Crystal, Symmetry, Case, observed, Functional, Remark, Result
ordered Cd0.4Hg0.2Zn0.4Te, R3m, -, -, AK13, -, hole mass (harmonic mean over directions) 0.308 m_e
silica (SiO2), Cc, "+1.5% biaxial strain in the (001) plane, other dimensions held", -, HSE, -, mean distance to the nearest neighbour 1.606 Å; shortest distance from O to its first shell of neighbours 1.602 Å; longest distance from O to its first shell of neighbours 1.610 Å
Cr3Pt, Pm-3m, -, -, SevenNet-l3i5 (machine-learned potential), -, shear modulus (Hill average) 78.26 GPa; Young's modulus (Hill average) 213.4 GPa; elastic constant C11 325.4 GPa; elastic constant C12 228.8 GPa; elastic constant C44 108.2 GPa; Poisson's ratio (Hill average) 0.364
RhSi4O10, P4/ncc, -, -, r2SCAN+rVV10, doubtful, electron effective mass 4.17 electron masses
RbKZrCl6, I-4, -, -, HSE, doubtful, electron effective mass 2.52 electron masses
Ag3Cu2NiIn2, R3m, -, -, r²SCAN, -, density 9.598 g/cm³; mean distance to the nearest neighbour 2.629 Å; lattice constant a 4.472 Å; lattice constant c 22.15 Å; mean distance from the In site to its first shell of neighbours 2.891 Å
As5P, -, sheet, -, GGA-PBEsol, doubtful: the gap is so narrow that the bands may be inverted, hole mass (harmonic mean over directions) 0.132 m_e
Sb2SSeTe, C2/m, -3% biaxial strain in the (100) plane, -, PBEsol+D3, -, volume 25.9 Å³ per atom
BaCu2Se2, Pnma, -1.2% biaxial strain in the (001) plane, unstrained BaCu2Se2 (Pnma): band gap = 1.63 eV (diffuse reflectance), GW (G0W0@HSE06), -, calculated band gap 1.63 eV
Rb4MoS4, P-43m, -, -, r²SCAN, without LO-TO splitting, highest zone-center phonon 367 cm⁻¹
titanium monoselenide (TiSe), Pnma, -, -, GGA-PBEsol, -, reflectance at 589 nm 47.85 %; refractive index at 589 nm 2.968; extinction coefficient at 589 nm 2.650; refractive index at 193 nm 1.939; extinction coefficient at 193 nm 2.416
FeIr8, I4/mmm, -, -, r²SCAN, -, volume 14.0 Å³ per atom
MnCo3Te2Se2, Cmm2, -, -, GGA-PBEsol, -, longitudinal speed of sound in a polycrystal 3.493 km/s; transverse speed of sound in a polycrystal 1.653 km/s; elastic Debye temperature 207.9 K
CIN, Pmmn, at 1.5 GPa, -, PBEsol+D3(BJ), -, lowest optical phonon at the zone centre (negative if imaginary) 65.62 cm⁻¹
Mg3WNi12, P4/mmm, -, -, SevenNet-l3i5 (machine-learned potential), -, volume 12.0 Å³ per atom
Li3NbS2Se2, Cc, Cc order with 67% unlike pairs, -, GGA-PBEsol, -, volume 28.7 Å³ per atom